Simulation summary

When SrGeO3 (Pm-3m) is calculated with an optimally tuned hybrid with spin-orbit coupling, the calculated band-gap energy is 2.86 eV. When it is measured, the band gap is 2.7 eV (cubic perovskite).
When barium scandium fluoride (BaSc2F8) (Fm-3m) is calculated with hybrid DFT (HSE06), the calculated band-gap energy is 8.67 eV.
We ran hybrid DFT (HSE06) on β-lithium antimonide and found that its calculated band-gap energy is 1.19 eV. When it is measured, the band gap is 1.25 eV (β).
When potassium beryllium phosphide (K2BeP2) (Cmc2_1) is calculated with hybrid DFT (HSE06), the calculated band-gap energy is 2.09 eV.
We ran hybrid DFT (HSE06) on Sr2CdAs2 (Cmc21) and found that its calculated band-gap energy is 1.20 eV.
We ran hybrid DFT (HSE06) on lanthanum silver cadmium telluride (LaAgCd2Te4) (P3m1) and found that its calculated band-gap energy is 1.64 eV.
When manganese iron chromium fluoride (Mn4FeCr3F20) (P-1) is calculated with hybrid DFT (HSE06), the calculated band-gap energy is 2.88 eV.
When B1 N5 Sr2 (C2/m) is calculated with hybrid DFT (HSE06), the calculated band-gap energy is 3.57 eV.
We ran DFT (r2SCAN) on lithium chromium oxide (Li7Cr3O10) (Fddd) and found that its calculated band-gap energy is 0.41 eV.
When CuSbSCl2 (Cmc21) is calculated with HSE06+D3, the calculated band-gap energy is 1.65 eV.
We ran HSEsol on BaCaP2Se6 (P21) and found that its calculated band-gap energy is 3.14 eV.
When the Sr-Pb compound SrPb3 (I4/mmm) is calculated with DFT-LDA, the calculated band-gap energy is 0.00 eV. Experiment gives SrPb3 (Pm-3m) a band gap of 0 eV (a metal, no gap).